DFT results

Within r2SCAN+U+rVV10, alpha-Cl3Mo is found to have a volume of 24 Å³ per atom. Experiment gives Cl3Mo (C2/m) a volume of 22.22 Å³/atom (diffraction).

GeNa2O3 in #36 was studied in r²SCAN, where its volume equals 14 Å³ per atom. Measurements on it find a volume of 13.83 Å³/atom (diffraction).

Within r2SCAN+U, CoCrF6K in #216 is found to have a volume of 14 Å³ per atom.

Within HSE, Ge2O4Se3Sr3 in #160 is found to have a computed least direct gap of 3.63 eV. Experimentally, it has a band gap of 2.96 eV (trigonal).

Cl9Cs4I3Sb2 in #38 was studied in HSEsol, where its formation energy equals -1.4 eV per atom.

CsK2YCl6 in Fm-3m was studied in HSE, where its computed band gap equals 5.6 eV.

Cl4Pb in #92 was studied in GGA-PBE, where its magnetic moment equals 0.0 μB per atom.

KNb2MoF6 in R-3m was studied in r2SCAN+U, where its volume equals 16 Å³ per atom.

Within r2SCAN+rVV10, I2Pb8Te7 in #12 is found to have a magnetic moment of 0.0 μB per atom.

Within r²SCAN, B3C4Sc4 in #65 is found to have a shear modulus of 52 GPa and a Young's modulus of 140 GPa.

Rh12Te5 in I4/m was studied in r²SCAN, where its volume equals 16 Å³ per atom.

Within rev-vdW-DF2, Cl2HLi in #194 is found to have a magnetic moment of 0.0 μB per atom.

Within HSE, ClF5Ti2 in #38 is found to have a computed band gap of 2.4 eV.

RbZn4InSb4 in I4 was studied in r²SCAN, where its volume equals 27 Å³ per atom.

sinoite (N2OSi2) was studied in r2SCAN+rVV10, where its density equals 2.83 g/cm³ and its energy above competing phases equals -17 meV/atom. Experiment gives it a density of 2.84 g/cm³ (sinoite, calculated density).

Within r²SCAN, Li5Cr2H12 in C2/m is found to have a largest atomic moment of 1.74 μB, a magnetisation of 0.00 T and a lead of parallel spins over the best other order of -73 meV per magnetic atom.

Li9Sn2Si in P-3m1 was studied in r²SCAN, where its formation energy equals -0.4 eV per atom.

Cs2MnF3 in C2/m was studied in r2SCAN+U, where its density equals 3.51 g/cm³ and its energy above competing phases equals 168 meV/atom.

IrLuSn in #189 was studied in GGA-PBE, where its magnetic moment equals 0.0 μB per atom.

half-Heusler LuPdSb in F-43m was studied in HSE, where its volume equals 23 Å³ per atom.

La2MgAg2 in Immm was studied in r²SCAN, where its computed band gap equals 0.0 eV.

CrO5OsSr2 in #107 was studied in r²SCAN, where its formation energy equals -2.2 eV per atom.

Within GGA-PBE, PtSr2 in #29 is found to have a density of 5.91 g/cm³, a cohesive energy of 3.59 eV/atom and a states at Fermi level of 0.32 per eV per atom.

Within the RPA on the volume (on PBEsol's orbitals), Li8O9Sb2 in #12 is found to have a volume by the RPA of 9.54 Å³ per atom.

Within r²SCAN, TiBe in Pm-3m is found to have a shear modulus of 82.9 GPa and a Young's modulus of 205 GPa.

BaCu2O3 in Cmmm was studied in r²SCAN, where its formation energy equals -1.5 eV per atom.

Within PBEsol+DMFT at 600 K, paramagnetic, CrO3Sr in #123 (double counting: following, kelvin: 600) is found to have a paramagnet's gap by DMFT of 0.0 eV, a mass enhancement by DMFT of 3.6, an electronic heat capacity coefficient γ by DMFT, per formula unit of 29.8 mJ/(mol K²), a paramagnet's largest lasting local moment along one axis by DMFT of 1.7 μB and a largest instantaneous local moment along one axis by DMFT of 2.30 μB.

Within vdW-DF3-opt2, As2SeS2 in Cmc21 is found to have a volume of 25 Å³ per atom.

AgNaSe in #70 (NM calculation) was studied in r2SCAN+rVV10, where its computed least direct gap equals 2.16 eV.

CoRuBr6 in C2 was studied in r2SCAN+U+rVV10, where its volume equals 27 Å³ per atom.

As2CaMn2 in #164 was studied in r²SCAN, where its magnetic moment equals 0.0 μB per atom.

C3Cl6Nb2Ti4 in #12 was studied in r2SCAN+D4, where its magnetic moment equals 0.0 μB per atom.